DFT results

## tetragonal LuTaO₄ [I4₁/a, No. 88]
DFT (PBEsol) results
mean electronic relative permittivity: 4.797
long-wavelength refractive index (mean over directions): 2.190
birefringence (extraordinary less ordinary index): -0.059
experiment: LuTaO4 (M'-type fergusonite, P2/a, P2/c): electronic permittivity = 4.18 (ceramic, 300 K, infrared reflectivity fit)

## monoclinic NaLiSrBr₄ [Cm, No. 8]
DFT (r2SCAN) results
mean electronic relative permittivity: 2.730
long-wavelength refractive index (mean over directions): 1.652

## monoclinic Ag₂Hf₂NbPO₁₀ [C2, No. 5]
DFT (r2SCAN) results
mean electronic relative permittivity: 3.810
long-wavelength refractive index (mean over directions): 1.952

## monoclinic Rb₂Ag₂ThS₄ [C2/m, No. 12]
r2SCAN+D4 results
mean electronic relative permittivity: 4.895
long-wavelength refractive index (mean over directions): 2.212